Simulation summary

Task: estimate the r2SCAN meta-GGA result for cubic Cs2InBiF6 (Fm-3m).
Answer: average electron effective mass 0.43 mₑ

Q: What does r2SCAN+D3(BJ) give for trigonal HfSnS2Se2 (P3m1) (-1.5% uniaxial strain along [11-20]) (remark: without LO-TO splitting)?
A: The highest phonon wavenumber at q = 0 (without LO–TO splitting) is 336 cm^-1.

Task: estimate the DFT (PBEsol) result for rhombohedral AgCrS2 (R3m) (spins alternating (10-10) planes).
Answer: ρ_calc 5.445 g/cm³ and average nearest-neighbor distance 2.367 Å

Q: What does r2SCAN meta-GGA give for NaFeSn2O6 (C2/c) (-1.6% biaxial strain in the (001) plane) (remark: not the ground state)?
A: The maximum distance from Fe to its first-shell neighbors is 2.099 Å and the ε_⊥ (normal to the (001) plane) is 1.825 %.

Q: What does MACE-MPA-0 (machine-learned potential) give for B11 ZrAg (P4/nmm) (remark: doubtful: it relaxed to a cell whose proportions differ from the given one's by over 8%)?
A: The mean atomic volume is 20.1 Å³/atom.
Experimentally, it has a volume of 19.85 Å³/atom (diffraction).

Q: What does DFT (PBE) give for orthorhombic ordered Mg0.75Zn0.25O (Pmmm)?
A: The cell parameter a is 3.024 Å, the unit cell dimension b is 4.268 Å, the c-axis lattice parameter is 6.038 Å, the ρ_calc is 4.311 g/cm³, the average nearest-neighbor distance is 2.124 Å and the shortest Zn–X distance (X in the first shell) is 2.134 Å.

Task: estimate the DFT (PBEsol) result for orthorhombic PdNiSi2 (Pmn21).
Answer: lowest optical phonon frequency at Γ (imaginary shown as negative) 109.9 cm^-1

Q: What does DFT (PBE) give for hexagonal Ba3SrNb2O9 (P63/mmc) (-2.25% biaxial strain in the (0001) plane, other dimensions held)?
A: The theoretical band gap E_g is 3.49 eV.